Simulation summary

## In$_{3}$Ga$_{3}$SSe$_{5}$ (#8), nanosheet, 1-layer slab
mBEEF results
theoretical band gap: 2.0 eV

## Ca4Ir (I41/amd)
HSE06 results
theoretical band gap: 0.0 eV

## ordered SnS$_{0.5}$Te$_{0.5}$ (#26), (010) face, 4.6 Å slab
PBEsol results
remark: doubtful: the cells may differ in a second way, such as a distortion that only some of them made, so their differences needn't come from the stated change
theoretical band gap: 1.2 eV

## Cd5SSe2Te2 (Cm), (010) surface, 4.4 Å film
HSE06 results
theoretical band gap: 2.8 eV

## La$_{6}$GeSe$_{5}$ (#12), (010) face, 12.8 Å slab
HISS results
theoretical band gap: 0.0 eV

## In2AlPSb2 (Pm)
TPSSh results
theoretical band gap: 0.6 eV

## WO2 (Fm-3m), (110) surface, 6.9 Å film
r2SCAN results
theoretical band gap: 0.0 eV

## ordered WSe$_{0.5}$Te$_{1.5}$ (#26), nanosheet, 2-layer slab
LDA results
theoretical band gap: 0.9 eV

## intermetallic Au$_{3}$Ag$_{8}$, (100)-oriented film, roughly 9 Å in thickness, a {510} face of the cubic parent, outermost silver substituted with copper
HSE06 results
theoretical band gap: 0.0 eV

## intermetallic RhAuSn$_{2}$ (#164), (11$\bar{2}$0) face, 10.4 Å slab
HSE06 results
theoretical band gap: 0.0 eV

## beryllium zinc telluride BeZnTe$_{2}$, (010)-oriented film, film thickness ca. 8 Å, Miller–Bravais indices {11-20} in the hexagonal parent, S substitution at the outermost Te positions
rev-vdW-DF2 results
theoretical band gap: 2.4 eV

## zirconium platinum germanide Zr$_{2}$PtGe (#11), (010) face, 7.8 Å slab
r2SCAN results
theoretical band gap: 0.0 eV

## zirconium molybdenum nitride Zr$_{2}$MoN$_{3}$ (#12)
HSE06 results
theoretical band gap: 0.0 eV

## potassium sodium phosphide KNa$_{2}$P (#225), (110) face, 12.7 Å slab
HSE06 results
theoretical band gap: 0.9 eV

## Ba$_{2}$AgSbO$_{6}$ (#87), (100) face, 8.4 Å slab
HSE06 results
theoretical band gap: 1.5 eV

## titanium zinc silicide Ti$_{2}$Zn$_{5}$Si (#55)
HSE06 results
theoretical band gap: 0.0 eV

## intermetallic Cr$_{4}$Al, (110)-oriented film, roughly 9 Å in thickness, a {310} face of the cubic parent, outermost chromium substituted with vanadium
LDA results
theoretical band gap: 0.0 eV

## HfNb2C3 (P-3m1), (10-10) surface, 8.3 Å film
HSE06 results
theoretical band gap: 0.0 eV

## galena (PbS) (#225)
HSE06 results
theoretical band gap: 0.9 eV
measured: band gap = 0.41 eV (direct)

## Ga$_{8}$P$_{2}$As$_{4}$BiSb (#121)
optB88-vdW results
theoretical band gap: 0.0 eV

## Zn$_{2}$CdIn$_{3}$P$_{3}$Se$_{3}$ (#8)
LDA results
theoretical band gap: 0.6 eV

## AsSeCl (#186), nanosheet, 1-layer slab
r2SCAN+D3(BJ) results
theoretical band gap: 1.7 eV

## MnP-type IrSi, (110) face, 9.8 Å slab
SOGGA results
theoretical band gap: 0.0 eV

## magnesium mercury selenide MgHg$_{2}$Se$_{3}$ (#44), (100) face, 10.8 Å slab
HSE06 results
theoretical band gap: 1.7 eV

## intermetallic Au$_{2}$ZnGa$_{2}$ (#164), (0001) face, 15.8 Å slab
PBEsol results
theoretical band gap: 0.0 eV

## Mg$_{2}$ZnS$_{2}$Se (#36), (100) face, 17.9 Å slab
HSE06 results
theoretical band gap: 3.8 eV

## scheelite LaNbO$_{4}$, (101) face, 4.9 Å slab
r2SCAN+rVV10+SOC results
theoretical band gap: 4.9 eV
measured: LaNbO4 (C2/c): optical gap = 4.35 eV (from a fit that allows for excitons, at an unstated temperature, by diffuse reflectance, on a powder)

## magnesium carbide MgC$_{2}$ (#136), (110) face, 8.3 Å slab
PBEsol results
theoretical band gap: 2.5 eV

## palladium bismuth telluride Pd$_{7}$BiTe$_{2}$ (#139)
MS-PBEl results
theoretical band gap: 0.0 eV

## ordered CdSe$_{0.5}$Te$_{0.5}$ (#26), (010) face, 7.7 Å slab
HSE12s+SOC results
theoretical band gap: 1.7 eV

## AcOCl (#129)
PBEsol results
theoretical band gap: 4.2 eV

## LiBi$_{3}$O$_{4}$At$_{2}$ (#38), (110) face, 4.0 Å slab
r2SCAN+D3(BJ) results
theoretical band gap: 2.2 eV